Crystal, Symmetry, Case, Theory, Computed direct band gap [eV], experiment
SrI2, #62, uniaxial strain ∥ [100]: +1.5%, HSE06@PBE, 4.688, -
GeSi7, P-4m2, -1% biaxial strain in the (001) plane, GW (G0W0 from PBE), 1.210, -
PbTiO3, #38, -, GW (G0W0 from PBE), 4.324, -
rutile SnO2, -, -, r2SCAN, 1.772, "band gap 3.6 eV (300 K, optical)"